## zinc-blende GaSb (space group F-43m, no. 216)
DFT-PBEsol results
Vickers hardness (empirical model): 4.684 GPa
longitudinal wave velocity of the polycrystalline aggregate: 4.080 km s⁻¹
transverse acoustic velocity vT in polycrystalline form: 2.357 km s⁻¹
Debye characteristic temperature from elastic data: 255.1 K
experiment: Knoop hardness 4.48 GPa (sphalerite, varies by 0.27 GPa with indenter orientation), longitudinal speed of sound 4.3 km/s, transverse speed of sound 2.52 km/s, Debye temperature 269 K (from the low-temperature elastic constants, on a single crystal)

## cubic GaP
PET-OMAD-S (machine-learned potential) results
Vickers hardness (empirical model): 6.795 GPa
longitudinal wave velocity of the polycrystalline aggregate: 5.769 km s⁻¹
transverse acoustic velocity vT in polycrystalline form: 3.289 km s⁻¹
Debye characteristic temperature from elastic data: 400.3 K
experiment: microindentation hardness 9.2 GPa (300 K), longitudinal speed of sound 6.3 km/s, transverse speed of sound 3.75 km/s, Debye temperature 460 K (zincblende, 300 K)

## zinc-blende BP
PET-OMAD-S (machine-learned potential) results
Vickers hardness (empirical model): 20.18 GPa
longitudinal wave velocity of the polycrystalline aggregate: 10.60 km s⁻¹
transverse acoustic velocity vT in polycrystalline form: 6.666 km s⁻¹
Debye characteristic temperature from elastic data: 967.0 K
experiment: microindentation hardness 3700 kgf/mm², or 36.28 GPa (sphalerite), Debye temperature 980 K (sphalerite, approximate, low-temperature form)

## cubic Ga4P3N (space group P-43m, no. 215)
DFT-PBEsol results
Vickers hardness (empirical model): 8.737 GPa
longitudinal wave velocity of the polycrystalline aggregate: 6.229 km s⁻¹
transverse acoustic velocity vT in polycrystalline form: 3.567 km s⁻¹
Debye characteristic temperature from elastic data: 453.5 K

## cubic Ga3BP4 (space group P-43m, no. 215)
DFT-PBEsol results
Vickers hardness (empirical model): 9.775 GPa
longitudinal wave velocity of the polycrystalline aggregate: 6.781 km s⁻¹
transverse acoustic velocity vT in polycrystalline form: 4.003 km s⁻¹
Debye characteristic temperature from elastic data: 507.0 K

## Ga4NAs3 (space group P-43m)
PET-OMAD-S (machine-learned potential) results
Vickers hardness (empirical model): 6.872 GPa
longitudinal wave velocity of the polycrystalline aggregate: 5.074 km s⁻¹
transverse acoustic velocity vT in polycrystalline form: 2.866 km s⁻¹
Debye characteristic temperature from elastic data: 353.2 K

## cubic B4P3N (space group P-43m, no. 215)
DFT-PBEsol results
Vickers hardness (empirical model): 27.84 GPa
longitudinal wave velocity of the polycrystalline aggregate: 11.92 km s⁻¹
transverse acoustic velocity vT in polycrystalline form: 7.702 km s⁻¹
Debye characteristic temperature from elastic data: 1167 K

## c-BAs
PET-OMAD-S (machine-learned potential) results
Vickers hardness (empirical model): 16.27 GPa
longitudinal wave velocity of the polycrystalline aggregate: 7.290 km s⁻¹
transverse acoustic velocity vT in polycrystalline form: 4.542 km s⁻¹
Debye characteristic temperature from elastic data: 623.8 K
experiment: Knoop hardness 19 GPa, Debye temperature 800 K (zincblende)

## cubic GaAl3As4 (space group P-43m, no. 215)
PET-OMAD-S (machine-learned potential) results
Vickers hardness (empirical model): 5.529 GPa
longitudinal wave velocity of the polycrystalline aggregate: 5.308 km s⁻¹
transverse acoustic velocity vT in polycrystalline form: 2.994 km s⁻¹
Debye characteristic temperature from elastic data: 349.2 K

## monoclinic AlBN2 (space group Cm, no. 8)
DFT-PBEsol results
Vickers hardness (empirical model): 25.00 GPa
longitudinal wave velocity of the polycrystalline aggregate: 11.98 km s⁻¹
transverse acoustic velocity vT in polycrystalline form: 7.007 km s⁻¹
Debye characteristic temperature from elastic data: 1152 K

## diamond-cubic Ge
DFT-PBEsol results
Vickers hardness (empirical model): 7.272 GPa
longitudinal wave velocity of the polycrystalline aggregate: 4.998 km s⁻¹
transverse acoustic velocity vT in polycrystalline form: 3.018 km s⁻¹
Debye characteristic temperature from elastic data: 350.3 K
experiment: Knoop hardness 780 kgf/mm², or 7.65 GPa (diamond, 300 K), longitudinal speed of sound 5.32 km/s, transverse speed of sound 3.2 km/s (cubic), Debye temperature 374 K (compiled low-temperature limit)